Task: estimate the PET-OMAD-S (machine-learned potential) result for GaAl2PAs2 (P3m1) (4.5 GPa).
Answer: cell volume per atom 20.8 Å³ per atom

Task: estimate the GW (G₀W₀@PBE) result for KO3Br (R3m).
Answer: theoretical bandgap 5.97 eV

Q: What does DFT (LDA) give for cubic diamond (C) (6 GPa)?
A: The cell volume per atom is 5.4 Å³ per atom.
Experimentally, C (Fd-3m) at ambient pressure has a volume of 5.67 Å³/atom (293 K, diffraction).

Task: estimate the PBE+D3 result for CdZn2O3 (Cm).
Answer: cell volume per atom 13.6 Å³ per atom

Task: estimate the DFT-PBEsol result for MgCo6Sn6 (P6/mmm).
Answer: cell volume per atom 15.6 Å³ per atom

Q: What does DFT (LDA) give for Sn6C (P-31c) (in the unit cell of Sn6O) (remark: doubtful)?
A: The near-Fermi-level density of states (DOS, window half-width ≈ 0.4 eV) is 0.524 states/eV per atom.

Task: estimate the DFT-PBEsol result for monoclinic NaOH (P21/m) (+2% biaxial strain in the (001) plane, other dimensions held) (remark: without LO-TO splitting).
Answer: highest Γ-point phonon frequency 3673 cm⁻¹

Task: estimate the rSCAN result for ordered Si0.5Ge0.5 (Pmma) (ε_[001] = +3.6%, uniaxial).
Answer: theoretical bandgap 0.24 eV
In experiments on Si0.5Ge0.5 (alloy, amorphous), the optical gap is 1.45 eV (film, hydrogenated a-Si,Ge:H, about 50 at.% Ge, glow discharge, Tauc plot).

Task: estimate the PET-MAD-S 1.6 (machine-learned potential) result for Al3P2As (Pmm2).
Answer: lowest zone-center optical phonon frequency (negative if imaginary) 76.76 cm⁻¹

Task: estimate the PET-OMAD-S (machine-learned potential) result for KNbO3 (R-3).
Answer: cell volume per atom 15.0 Å³ per atom
When KNbO3 (P4mm) is measured, the volume is 12.98 Å³/atom (diffraction).

Q: What does DFT-PBEsol give for a sheet of GeSb2SeTe3 (remark: doubtful)?
A: The electron affinity (EA) is 5.04 eV.

Q: What does vdW-DF-cx give for TlGaSb2 (P-4m2)?
A: The G_VRH is 17.35 GPa, the Young's modulus (Voigt–Reuss–Hill average) is 45.29 GPa, the second-order elastic constant C11 is 66.14 GPa, the second-order elastic constant C12 is 20.77 GPa, the second-order elastic constant C13 is 29.85 GPa and the second-order elastic constant C33 is 55.87 GPa.

Task: estimate the PET-OMat-S (machine-learned potential) result for GaAlSb2 (P3m1).
Answer: lowest zone-center optical phonon frequency (negative if imaginary) 45.59 cm⁻¹

Q: What does DFT-PBE give for Dy8Fe5C12 (C2/m)?
A: The unit cell dimension a is 27.68 Å, the unit cell dimension b is 3.566 Å, the unit-cell edge length c is 7.204 Å and the β (conventional cell) is 91.40 deg.

Q: What does optB88-vdW give for Co2NiSi6 (I4/mmm) (biaxially strained by +1% in the (100) plane)?
A: The near-Fermi-level density of states (DOS, window half-width ≈ 0.2 eV) is 0.264 states/eV per atom.

Task: estimate the DFT-PBEsol result for Ni2PtCuAl2 (P-4m2).
Answer: density 7.931 g/cm3, mean nearest-neighbour distance 2.416 Å, unit cell dimension a 4.130 Å, unit-cell edge length c 5.279 Å and average distance from the Ni site to its 10 nearest neighbors 2.677 Å

Task: estimate the DFT-PBE result for GeHf3C3Sn (R3m).
Answer: cell volume per atom 18.3 Å³ per atom

Task: estimate the DFT-PBEsol result for RuCo3Ge2Si2 (Cm) (biaxially strained by -2% in the (001) plane).
Answer: maximum first-shell bond length around germanium 2.889 Å and lattice strain Δd/d0 of the (001) planes 1.711 %

Task: estimate the DFT-PBEsol result for a sheet of Ba3SnO4.
Answer: unit cell dimension b 7.906 Å, mean nearest-neighbour distance 2.323 Å, geometric thickness (center to center of the outermost atoms) 2.244 Å, minimum first-shell distance around Sn 2.136 Å and maximum first-shell bond length around tin 2.136 Å

Task: estimate the PET-OMat-S+D3(BJ) (machine-learned potential) result for ordered Hg0.5Zn0.5Te (P-4m2) (ε_[110] = -0.75%, uniaxial).
Answer: cell volume per atom 31.5 Å³ per atom

Q: What does MACE-MPA-0 (machine-learned potential) give for AgAlSeS (I212121)?
A: The B0 is 53 GPa.

Task: estimate the PBE+D3 result for Sr2Zn4TlIn (R-3m).
Answer: B0 35 GPa

Task: estimate the DFT (r2SCAN) result for cubic RbPbI3 (Pm-3m) (in the unit cell of CsPbI3).
Answer: theoretical bandgap 1.73 eV

Task: estimate the PET-MAD-S 1.6 (machine-learned potential) result for rutile GeO2 (biaxially strained by +0.5% in the (001) plane).
Answer: energy difference ΔE with respect to the unstrained lattice 0.544 meV/atom and mean in-plane stress σ∥ (positive = tensile) 1.852 GPa